First-principles data

tetragonal ordered Hf0.75Zr0.25O2 (No. 115)
functional: GW (G₀W₀@PBEsol)
calculated min. direct gap: 6.112 eV

monoclinic ordered InTe0.5Se0.5 (No. 8)
functional: PBE0@PBE
calculated min. direct gap: 1.447 eV

ScSbSe2Te (R3m)
functional: optB88-vdW
calculated min. direct gap: 0.652 eV

rhombohedral LaBiAl2O6 (No. 155)
functional: SCAN
calculated min. direct gap: 2.970 eV

ZnSnO3 (C2/m), +3% uniaxial strain along [001]
functional: DFT (PBE)
calculated min. direct gap: 0.737 eV
measured: unstrained ZnSnO3 (R-3): optical gap = 3.7 eV (at an unstated temperature, by optical absorption)

ordered GaTe0.5Se0.5, free-standing 2D crystal
functional: PBE+D3(BJ)
calculated min. direct gap: 1.277 eV

MgSnP2 (I-42d)
functional: optB86b-vdW
calculated min. direct gap: 1.310 eV

cubic TlO4Cl (No. 216), +3% (001) biaxial strain, out-of-plane dimension fixed
functional: HSE06 hybrid DFT
calculated min. direct gap: 6.165 eV

AgYSe2 (P3m1), on the lattice of AgBiSe2
functional: DFT (PBEsol)
calculated min. direct gap: 0.982 eV

tetragonal PbSn5O6 (No. 99), +3% (001) biaxial strain, out-of-plane dimension fixed
functional: PBE0@PBE
calculated min. direct gap: 2.792 eV

rhombohedral ordered AlP0.5As0.5 (No. 160), -1% equibiaxial strain in (0001)
functional: r²SCAN+D3(BJ)
calculated min. direct gap: 2.584 eV

In6AlN7 (C2/m)
functional: HSE06+D3(BJ)-ATM
calculated min. direct gap: 1.760 eV

monoclinic AlGa5P6 (No. 8), +2% equibiaxial strain in (100)
functional: HSE06@PBE
calculated min. direct gap: 2.150 eV

orthorhombic BVO4 (No. 65)
functional: B3LYP
calculated min. direct gap: 1.623 eV

ScInSe2Te, free-standing 2D crystal
functional: DFT (PBEsol)
calculated min. direct gap: 1.023 eV

monoclinic Ga3AlP3As (No. 8), -3% uniaxial strain parallel to [010]
functional: HSE06@PBE
calculated min. direct gap: 2.205 eV

rhombohedral KNbO3 (No. 160), -1% uniaxial strain parallel to [0001]
functional: GW (G₀W₀@PBE)
calculated min. direct gap: 4.692 eV

4H-SnSe2
functional: GW (G₀W₀@PBE)
calculated min. direct gap: 0.976 eV
measured: SnSe2 (CdI2 type, P-3m1): smallest direct gap = 1.97 eV (single crystal, 77 K, allowed direct transitions, optical absorption edge)

hexagonal LiCl (No. 186)
functional: r²SCAN+D3(BJ)
calculated min. direct gap: 6.771 eV
measured: LiCl (NaCl structure, Fm-3m): band gap = 9.3 eV

InGaAl8As10 (Cm), +1% biaxial strain in the (100) plane
functional: HSE06@PBE
calculated min. direct gap: 1.790 eV

orthorhombic MgCd2HgSe4 (No. 25), uniaxial strain ∥ [010]: +3%, transverse dimensions constant
functional: HSE06@PBE
calculated min. direct gap: 1.122 eV

tetragonal ScGeSe2I (No. 119)
functional: HSEsol
calculated min. direct gap: 1.267 eV

stishovite (SiO2)
functional: GW (G₀W₀@LDA)
calculated min. direct gap: 8.039 eV
measured: optical gap = 8.75 eV (single crystal, 290 K, optical absorption threshold)

rhombohedral Ca2OTe (No. 166)
functional: r2SCAN meta-GGA
calculated min. direct gap: 1.057 eV